At the PET-OMat-S (machine-learned potential) level, Cr2N2TaW [P4mm] shows a Hill-averaged shear modulus GH of 146.8 GPa, a Young's modulus (Voigt–Reuss–Hill average) of 379.5 GPa, a second-order elastic constant C11 of 509.1 GPa, a second-order elastic constant C12 of 334.5 GPa, a second-order elastic constant C13 of 143.0 GPa and a second-order elastic constant C33 of 513.9 GPa. According to MACE-MPA-0 (machine-learned potential), cubic antiperovskite Ca3OSn has an isotropic aggregate VP of 5.723 km/s, a transverse wave speed cT in a polycrystalline solid of 3.480 km/s and a θD from elastic constants of 402.0 K. According to DFT (LDA), a freestanding sheet of CoO2 has an average DOS within approximately ±0.2 eV of the Fermi level of 0.796 states/eV per atom. At the rSCAN level, Al3NiRu [I4mm] (at 5 GPa) shows an average DOS within approximately ±0.2 eV of the Fermi level of 0.298 states/eV per atom. According to DFT-PBE, Sn2CGe [P3m1] has an average volume per atom of 23 Å3/atom. At the PBE+D3(BJ) level, Se3W [Pm-3m] (remark: doubtful) shows a Fermi-surface average of vF of 5.487 10⁵ m/s. According to DFT (LDA), F5Ta [I4/m] has an average volume per atom of 12 Å3/atom. When F5Ta (C2/m) is measured, the volume is 14.23 Å³/atom (diffraction). According to DFT-PBE, ordered Zr0.5Ti0.5O2 [Cmmm] (+0.75% shear strain between [100] and [001]) has a strain energy of 0.248 meV/atom and a shear component of the stress tensor of 0.961 GPa.